{"compound": "cesium chromate", "space_group": "No. 62", "measured": "volume 20.71 Å³/atom (diffraction)", "method": "optB86b-vdW", "cell volume per atom [A^3/atom]": 21}
{"compound": "tetragonal Mn2B", "space_group": "I4/mcm", "measured": "volume 9.29 Å³/atom (diffraction)", "method": "HSE06", "cell volume per atom [A^3/atom]": 11}